When Na7Fe3O8 [P-1, no. 2] is calculated with r²SCAN+U, the shear modulus is 28.4 GPa, the Young's modulus is 73.4 GPa, the Poisson ratio is 0.29, the density is 3.13 g/cm³, the hydrostatic bulk modulus is 57.9 GPa and the universal anisotropy index is 0.59.
We ran DFT (r2SCAN) on KCrS2 [R-3m, no. 166] and found that its magnetisation is 0.43 T.
When Zr2NiRuBi2 [I-42d] is calculated with DFT (r2SCAN), the quadrupole coupling size (Ni) is 1.04 MHz, the highest NQR line (Ni) is 0.521 MHz, the field gradient Vzz (Ru) is 0.60 ×10²¹ V/m², the field gradient's asymmetry (Ru) is 0.00, the quadrupole coupling size (Ru) is 6.66 MHz and the highest NQR line (Ru) is 2.00 MHz.
When TlCaVS4 [P21/m] is calculated with r²SCAN+rVV10 shifted to the HSE06 gap, the refractive index at 589 nm (nearly perpendicular to the bc plane) is 2.84, the refractive index at 589 nm (at 7° from c) is 2.87 and the refractive index at 589 nm (along b) is 2.95.
When delta-ZnAu2(CN)4 is calculated with DFT (r2SCAN), the shear modulus is 7.1 GPa, the Young's modulus is 19.2 GPa, the Poisson ratio is 0.35, the density is 4.52 g/cm³, the hydrostatic bulk modulus is 5.7 GPa and the universal anisotropy index is 18. As measured, ZnAu2(CN)4 (P6422) has a bulk modulus of 16.7 GPa (give or take 1.6, at 298 K).
We ran DFT (r2SCAN) on ordered V3Ge0.5Si0.5 [Pm-3, no. 200] and found that its volume is 13.0 Å³/atom.
We ran r²SCAN+rVV10 on ordered MoTe0.5SeS0.5 [P3m1, no. 156] (remark: metallic, and in good metals electrons carry most of the heat) and found that its bulk over shear modulus is 1.50, its longitudinal sound speed is 3.77 km/s, its transverse sound speed is 2.24 km/s, its mean sound speed is 2.48 km/s, its Debye temperature is 268 K and its minimum lattice thermal conductivity is 0.60 W/(m K).
When V(OH)F [P2_12_12_1, no. 19] is calculated with r²SCAN+U, the field gradient Vzz (F) is -4.37 ×10²¹ V/m² and the field gradient's asymmetry (F) is 0.84.
We ran DFT (r2SCAN) on Ag2Zr(SeO3)2F2 [Cmce, no. 64] and found that its electron density of states mass is 0.93 m_e, its effective density of conduction states at 300 K is 2.3e+19 per cm³, its distance to the next conduction band is 0.26 eV, its hole mass is 2.9 m_e, its hole density of states mass is 3.0 m_e and its effective density of valence states at 300 K is 1.3e+20 per cm³.
We ran hybrid DFT (HSE06) on CuV(PO4)2 [P2_1/m, no. 11] and found that its sizes of the largest moments within atomic spheres (V) is 0.82 μB and its sizes of the largest moments within atomic spheres (Cu) is 0.77 μB.
When Mg6Pt2Au [P-3m1, no. 164] is calculated with DFT (r2SCAN), the resistivity times mean free path along worst axis is 19.3 ×10⁻¹⁶ Ω m².
When Sm2Co5Ga2 [R-3m, no. 166] is calculated with DFT (r2SCAN), the mean Bader basin volume (Sm) is 17.6 Å³, the mean Bader basin volume (Co) is 14.8 Å³ and the mean Bader basin volume (Ga) is 14.6 Å³.